When trigonal Bi2Sn2Te5 (#164) is calculated with HSE06+D3, the atomic volume is 31.4 Å³ per atom. When monoclinic Ag2CdSiTeS3 (#8) is calculated with r²SCAN, the atomic volume is 24.2 Å³ per atom. When TlCu5V3O13 (P-1) is calculated with r2SCAN+U, the atomic volume is 12.2 Å³ per atom. In the lab, TlCu5V3O13 (P-1) shows a volume of 12.24 Å³/atom (diffraction). When orthorhombic Mg5Se4S (#71) is calculated with HSE06, the E_f is -1.43 eV/atom. We ran r²SCAN on Sr2Pt4As3 (I-4m2) and found that its modulus of rigidity (G) is 24 GPa and its E is 67 GPa. We ran HSE06 on monoclinic barium tetrafluoroborate (#12) and found that its computed energy band gap is 10.76 eV. When tetragonal thallium monoselenide (#140) is calculated with r2SCAN+rVV10, the largest eigenvalue of κ_lat (r2SCAN, phonon BTE, T = 300 K) is 0.95 W/mK. We ran r²SCAN on monoclinic Ta6Mo(112) surface (#12) and found that its E_surf is 2.65 J m-2. We ran r²SCAN on Pr2Ti2O7 (Fd-3m) (remark: 4f moments left out) and found that its net magnetization is 0.00 Bohr magnetons per atom. We ran Boltzmann equation in r2SCAN on La2MgPdO6 (P21/c) and found that its wave-like tunneling fraction of the lattice thermal conductivity at 300 K from the Boltzmann transport equation with r2SCAN is 8.16 %, its κ_L,max/κ_L,min at 300 K (r2SCAN, BTE) is 1.23, its lattice thermal conductivity along the least conductive direction at 300 K (BTE, r2SCAN) is 4.14 W/mK, its r2SCAN average phonon linewidth-to-frequency ratio at 300 K is 2.2 % and its κ_l,avg (300 K, phonon BTE, r2SCAN) is 4.66 W/mK. We ran r²SCAN on hexagonal Zr2Fe3Ge (#194) and found that its volumetric mass density is 7.75 g/cm³, its energy above the convex hull of competing phases is 40 meV atom⁻¹, its cohesive energy of the solid is 5.27 eV/atom and its electronic DOS g(E_F) is 0.45 per eV per atom. We ran r2SCAN+rVV10 on CuIn2AsTe2 (Cm) (temperature: 300, grain: 20) and found that its largest eigenvalue of κ_lat (r2SCAN, phonon BTE, T = 300 K) is 8.06 W/mK, its isotopically pure average lattice thermal conductivity at 300 K (r2SCAN, BTE) is 7.30 W/mK, its fractional four-phonon contribution to the inverse lifetime of heat-carrying phonons at 300 K from Boltzmann transport theory at the r2SCAN level is 15.4 %, its cutoff MFP giving half of the total lattice thermal conductivity at 300 K by the BTE with the r2SCAN meta-GGA is 147.0 nm, its κ_L along a at 300 K (BTE, r2SCAN) is 6.69 W/mK and its b-axis lattice thermal conductivity at 300 K from the Boltzmann transport equation with r2SCAN is 8.06 W/mK. We ran HSE06 on AgZn2InS4 (I-42m) and found that its computed smallest direct gap is 2.18 eV, its volumetric mass density is 4.50 g/cm³ and its energy above the convex hull of competing phases is 17 meV atom⁻¹. We ran r²SCAN on tetragonal tricalcium aluminate (#139) and found that its net magnetization is 0.00 Bohr magnetons per atom. We ran Boltzmann equation in the hybrid HSE06 on Mg2CdZnSe4 (I-42m) (temperature: 300) and found that its average lattice thermal conductivity at 300 K from the Boltzmann transport equation (HSE06) is 7.91 W/mK, its HSE06 Boltzmann-transport lattice thermal conductivity κ_l along the poorest-conducting direction at 300 K is 6.79 W/mK, its highest-to-lowest directional ratio of lattice thermal conductivity κ_l at 300 K obtained by solving the BTE with HSE06 is 1.25, its average fractional linewidth Γ/ω at T = 300 K from the HSE06 phonon BTE is 0.86 % and its ratio of coherences' conductivity κ_C to total lattice thermal conductivity at 300 K (Boltzmann equation, HSE06) is 1.12 %. We ran the bands' velocities (r2SCAN, with PBEsol's spin-orbit correction) on tetragonal HgCd2 (#139) and found that its plasma frequency (r2SCAN, with any SOC correction) is 7.55 eV. When orthorhombic Mn3SiC (#63) is calculated with r²SCAN, the atomic volume is 10.9 Å³ per atom. When monoclinic ZrV2O6 (#8) is calculated with HSE06, the computed smallest direct gap is 1.97 eV and the computed electronic band gap E_g with SOC included is 1.95 eV. When monoclinic Li4PbMnO6 (#5) is calculated with r2SCAN+U, the atomic volume is 9.7 Å³ per atom. When orthorhombic Pd2S3 (#59) is calculated with r2SCAN+rVV10, the volumetric mass density is 4.84 g/cm³, the energy above the convex hull of competing phases is 88 meV atom⁻¹ and the cohesive energy of the solid is 3.91 eV/atom. We ran B3LYP on chalcopyrite silver aluminium sulfide (#122) and found that its net magnetization is 0.00 Bohr magnetons per atom. We ran Meep, on r2SCAN on tetragonal Ti5Se4 (#87) and found that its wire-grid polarizer extinction ratio at 365 nm is 16.0 dB and its optical transmission through the wire-grid polarizer (WGP) at 365 nm is 65 %. When hexagonal SrMg2Zn3 (#191) is calculated with r²SCAN, the computed energy band gap is 0.00 eV. When CuGa2AsTe2 (I-4m2) is calculated with r²SCAN, the atomic volume is 25.7 Å³ per atom. When tetragonal ScCu2 (#139) is calculated with r²SCAN, the middle principal plasma frequency normalised by the highest is 1, the solar absorptance α_s (flat surface) is 49 %, the daylight transmittance at a film thickness of 10 nm is 29 %, the Q_LSP (−ε′/ε″) at 350 nm is 0.00, the reflectance at 350 nm is 39 % and the reflectivity difference ΔR between polarisations at λ = 350 nm is 8 points. We ran r²SCAN on orthorhombic ZrNi2Zn3 (#44) (spin-orbit: if heavy) and found that its phonon-limited resistivity at 300 K along the most conductive direction (r2SCAN, with any spin-orbit correction) is 28.70 micro-ohm cm, its resistivity anisotropy ρ_max/ρ_min (r2SCAN, with any spin-orbit correction) is 1.19, its ρ_ph(77 K) from Ziman's formula (r2SCAN, with any SOC correction) is 5.38 micro-ohm cm, its relative temperature coefficient of the electron-phonon resistivity, d(ln ρ)/dT, at 300 K is 0.357 % per K, its electron Drude lifetime τ_D at T = 300 K from r2SCAN, with spin–orbit correction if any is 25.9 fs and its plasma frequency (r2SCAN, with any SOC correction) is 2.44 eV. We ran TASK on monoclinic Cd3PCl3 (#6) and found that its computed energy band gap is 2.74 eV. Measurements on Cd3PCl3 (phase not stated) find an optical gap of 2.7 eV (UV-visible absorption). We ran r2SCAN+rVV10 on trigonal Hg5Se4S(11-22) surface (#156) and found that its E_surf is 0.32 J m-2. We ran Meep, on r2SCAN on monoclinic Fe3Co7 (#12) and found that its wire-grid polarizer extinction ratio at 365 nm is 35.1 dB and its optical transmission through the wire-grid polarizer (WGP) at 365 nm is 67 %. When the (10-14) surface of TiWC2 (R-3m) is calculated with r²SCAN, the E_vac − E_F is 3.78 eV. We ran r²SCAN on tetragonal lithium iron arsenide (#129) and found that its bulk elastic modulus is 51 GPa. Measurements on LiFeAs (P4/nmm) find a bulk modulus of 57.3 GPa (powder, X-ray diffraction in a helium-loaded diamond anvil cell). When rhombohedral Tm2GeTe (#166) is calculated with HSE06 (remark: 4f levels left out), the computed energy band gap is 0.00 eV.